PBE0@PBE run on Zn4S3Se [Cm], (0 1 0) face, slab thickness = 7.7 Å finished: computed Eg = 4.4 eV
rev-vdW-DF2 run on RuFeCl6 [R3], sheet, 1 layer finished: computed Eg = 0.0 eV
DFT-HSE06 run on MgZnGe2O6 [Cm] finished: computed Eg = 3.6 eV
DFT-PBE run on tetragonal germanium dioxide, (1 0 0) face, slab thickness = 11.2 Å finished: computed Eg = 1.8 eV [observed: bulk GeO2 (rutile, P42/mnm): band gap = 4.6 eV]
HSE06@PBE run on GaInSe2 [Cm], free-standing 2D crystal, 2-layer stack finished: computed Eg = 1.7 eV
BLYP run on Al2CuRu [P4/mmm], (1 1 0) face, slab thickness = 6.4 Å finished: computed Eg = 0.0 eV
DFT-PBEsol run on cadmium telluride, (10-10)-oriented film, thickness ≈ 12 Å, Se substituted for the outermost Te finished: computed Eg = 1.1 eV
HSE03 run on silver bifluoride [R-3m] finished: computed Eg = 3.3 eV
DFT (LDA) run on BeGeAs2 [R3m], (11-20) face, slab thickness = 5.7 Å finished: computed Eg = 0.0 eV
DFT-HSE06 run on SiS2, sheet finished: computed Eg = 4.6 eV
DFT-HSE06 run on CdZnTe2 [P3m1] finished: computed Eg = 1.7 eV
DFT (LDA) run on GaInS3 [C2/m], (0 0 1) face, slab thickness = 21.0 Å finished: computed Eg = 0.0 eV [observed: bulk GaInS3 (P61): band gap = 2.73 eV (imaging spectroscopic ellipsometry)]
HSE03 run on MoSnZr2Te8 [P2/m] (remark: not the ground state) finished: computed Eg = 0.0 eV
DFT-HSE06 run on ZnPbTe2 [P63mc], free-standing 2D crystal, 1-layer-thick film finished: computed Eg = 2.1 eV
DFT (LDA) run on Nb4Ta2C3 [C2/m], (1 1 0) face, slab thickness = 8.9 Å finished: computed Eg = 0.0 eV
DFT-PBEsol run on Al4P2AsSb [Cm], (0 1 0) face, slab thickness = 10.1 Å finished: computed Eg = 0.6 eV
HSEsol run on Mo2SeTe3 [P21/m], free-standing 2D crystal, 2-layer stack finished: computed Eg = 1.3 eV
DFT-PBE run on zirconium titanate [Pmc21] finished: computed Eg = 2.7 eV [observed: ZrTiO4 (alloy, Pbcn): band gap = 3.65 eV (diffuse reflectance at room temperature)]
HSE06@PBE run on Mg2AsCl [R-3m] finished: computed Eg = 1.4 eV
HSE06@PBE run on HfSiO4 [Cmmm], (010) surface, 13.1 Å film finished: computed Eg = 3.5 eV [observed: bulk HfSiO4 (amorphous): band gap = 6.0 eV]
DFT-PBEsol run on FeAgAs [P4/nmm], (0 0 1) face, slab thickness = 18.3 Å (remark: doubtful) finished: computed Eg = 0.0 eV
DFT-PBE run on WNb2CN2 [Amm2], (0 1 0) face, slab thickness = 17.7 Å finished: computed Eg = 0.0 eV
mBJ run on AlGaO3 [R32] finished: computed Eg = 6.3 eV [observed: AlGaO3 (alloy, R-3c): band gap = 6.45 eV (film, XPS energy-loss onset)]
DFT-PBEsol run on zinc-blende GaAs [F-43m], (110) surface, 8.1 Å film finished: computed Eg = 1.1 eV [observed: bulk GaAs (cubic, F-43m): band gap = 1.42 eV (direct)]